Computed values

## GaB3P2Sb2 (Amm2, no. 38)
r²SCAN results
density: 5.031 g/cm³
mean distance to the nearest neighbour: 2.135 Å
lattice constant a: 3.531 Å
lattice constant b: 7.310 Å
lattice constant c: 10.42 Å
mean distance from the B site to its 4 nearest neighbours: 2.177 Å

## BaF2 (P4/nmm, no. 129)
HSE results
volume: 18.4 Å³ per atom
expt.: BaF2 (Fm-3m): volume = 19.86 Å³/atom (diffraction)